DFT results

Experiment gives CdYCsSe3 (Cmcm) an optical gap of 2.54 eV (for light along the 11.1 Å axis, at an unstated temperature, by optical absorption, on a single crystal). Within GGA-PBEsol, CdYCsSe3 (Cmcm) is found to have a computed minimum direct band gap of 1.955 eV.
As measured, unstrained YCo5 (CaCu5 type, P6/mmm) has an ordered moment of 1.72 μB (for Co, 3g site, neutron diffraction). YCo5 (P6/mmm) (-1% biaxial strain in the (0001) plane) was studied in vdW-DF-C09, where its density of states within about 0.2 eV of the Fermi energy equals 1.635 states/eV per atom, its degree of spin polarisation around EF equals -67.70 % and its largest on-site spin moment equals 1.349 μ_B.
Within PET-OMat-S (machine-learned potential), Fe6V7 (R-3m) is found to have a c44 of 58.93 GPa, a ν (Hill average) of 0.317, a longitudinal sound speed in the polycrystalline material of 5.977 km/s, a S-wave velocity of the polycrystalline material of 3.097 km/s and a θD from the mean sound velocity of 448.9 K.
CdHgZnS3 (P3m1) was studied in PBE+D3(BJ), where its atomic volume equals 23.4 Å³/atom.